Computed values

According to PBE, the 4H-SZn(10-10) surface (film 16.7 angstroms in thickness) has a computed minimum vertical band gap of 1.823 eV. When bulk SZn (4H, P63mc) is measured, the band gap is 3.85 eV.

According to HSE06+D4, CuLiS (No. 131) has a computed minimum vertical band gap of 1.816 eV.

According to HSE06@PBE, chalcopyrite AgGaTe2 has a computed minimum vertical band gap of 1.109 eV. When it is measured, the band gap is 1.32 eV (chalcopyrite, direct).

At the PBE+D3(BJ) level, a free-standing 2D crystal of GaIn5Se6 (No. 8) (1-layer slab) shows a computed minimum vertical band gap of 1.738 eV.

At the vdW-DF-cx level, the (100) surface of KMgSb (P4/nmm) (9.7 Å film) shows a computed minimum vertical band gap of 1.099 eV.

At the PBE0@PBE level, Bi3SbSe3Te3 (No. 6) shows a computed minimum vertical band gap of 1.258 eV.

At the PBE level, the (0001) surface of beta-Ge3N4 (P63/m) (7.7 Å film) shows a computed minimum vertical band gap of 0.869 eV.

According to LDA, the (110) surface of chalcopyrite CuInSe2 (I-42d) (8.2 Å film) has a computed minimum vertical band gap of 0.629 eV. In the lab, bulk CuInSe2 (chalcopyrite, I-42d) shows a band gap of 1.0 eV (direct).

At the HSE06 level, a free-standing 2D crystal of BiSbTe3 (No. 160) (layer count 3) shows a computed minimum vertical band gap of 0.551 eV.

At the HSE06@PBE level, the tetragonal BaO2(001) surface (No. 139) (film 16.9 angstroms in thickness) shows a computed minimum vertical band gap of 4.021 eV.

According to PBE0@PBE, the Al2As3Ga(11-20) surface (No. 156) (film 8.0 angstroms in thickness) has a computed minimum vertical band gap of 2.797 eV.

At the PBE level, a thin film exposing the (110) face of GaN (~10 Å thick, outermost Ga replaced by Al) shows a computed minimum vertical band gap of 1.991 eV.

According to PBEsol, the CaGeLi2O4(100) surface (No. 121) (film 7.7 angstroms in thickness) has a computed minimum vertical band gap of 3.432 eV.

At the LDA level, a free-standing 2D crystal of 2H-S2Sn (layer count 3) shows a computed minimum vertical band gap of 1.558 eV. Measurements on bulk S2Sn (CdI2 type (C6), P-3m1) find a smallest direct gap of 2.88 eV (direct transition, optical absorption).

At the rev-vdW-DF2 level, a free-standing 2D crystal of alpha-GeSe (layer count 4) shows a computed minimum vertical band gap of 0.874 eV. Experiment gives GeSe (Pnma) a smallest direct gap of 1.52 eV (nanostructure, 4 layers, diffuse reflectance).

At the rev-vdW-DF2 level, a sheet of LiSbO2 (P4mm) (3 layers) shows a computed minimum vertical band gap of 1.761 eV.